Computed values

Compound & Symmetry & Case & Method & Remark & Result & experimental value \\
\hline
chalcopyrite copper indium disulfide & - & +3% biaxial strain parallel to (001) & HSE & - & calculated smallest direct gap 1.179 eV; energy relative to the unstrained cell 8.115 meV/atom; mean in-plane stress, positive in tension 1.963 GPa & unstrained CuInS2 (tetragonal, I-42d): band gap = 1.5 eV (direct) \\
rhombohedral barium bismuth oxide & R$\bar{3}$ & +2.25% biaxial strain parallel to (11$\bar{2}$0) & MN15-L & doubtful: the cells may differ in a second way, such as a distortion that only some of them made, so their differences needn't come from the stated change & calculated smallest direct gap 1.385 eV & - \\
BiIn2ScTe6 & Cm & - & HSE06+D3(BJ) & - & calculated smallest direct gap 1.031 eV & - \\
tetragonal CaMg$_{2}$NSb & P4/mmm & - & HSE & - & calculated smallest direct gap 0.665 eV & - \\
monoclinic lanthanum orthoniobate & P2/c & - & M06-SX & - & calculated smallest direct gap 5.898 eV & LaNbO4 (C2/c): optical gap = 4.35 eV (from a fit that allows for excitons, at an unstated temperature, by diffuse reflectance, on a powder) \\
rhombohedral strontium hafnium oxide & R$\bar{3}$ & (0001) in-plane biaxial strain of +2%, no out-of-plane cell relaxation & AM05 & - & calculated smallest direct gap 4.471 eV & SrHfO3 (Pnma): band gap = 6.1 eV (film, spectroscopic ellipsometry) \\
tetragonal Si$_{13}$C & I$\bar{4}$m2 & - & HSE & - & calculated smallest direct gap 0.367 eV & - \\
cubic barium fluorotitanate & Fm$\bar{3}$m & - & SCAN+rVV10 & - & calculated smallest direct gap 5.564 eV & - \\
YAgSe2 & C2/m & +1% biaxial strain in the (010) plane & HSE12 & - & calculated smallest direct gap 2.959 eV & - \\
monoclinic Cs$_{2}$PbBr$_{4}$ & C2/m & -1% biaxial strain parallel to (010) & r2SCAN+rVV10 & - & calculated smallest direct gap 3.345 eV & - \\
LaAlO3 & Imma & on the lattice of YAlO3 & r²SCAN & - & calculated smallest direct gap 4.223 eV & unstrained LaAlO3 (perovskite, R-3c): band gap = 5.6 eV \\
2H-silver aluminium oxide & - & -1% biaxial strain parallel to (0001) & LDA (VWN) & - & calculated smallest direct gap 2.471 eV & - \\
monoclinic YScO$_{4}$ & Cm & - & HSE & - & calculated smallest direct gap 5.624 eV & - \\
orthorhombic ordered Sn$_{0.1}$Ge$_{0.3}$Si$_{0.6}$ & Imm2 & -3% biaxial strain parallel to (100) & HSE & - & calculated smallest direct gap 0.154 eV; energy relative to the unstrained cell 24.85 meV/atom; mean in-plane stress, positive in tension -6.273 GPa & - \\
Ba2AlTaO6 & Fm-3m & - & rSCAN & - & calculated smallest direct gap 4.085 eV & - \\
orthorhombic KLi$_{2}$Bi & Pmmn & - & HSE & - & calculated smallest direct gap 0.772 eV; hole mass (harmonic mean over directions) 0.236 m_e & - \\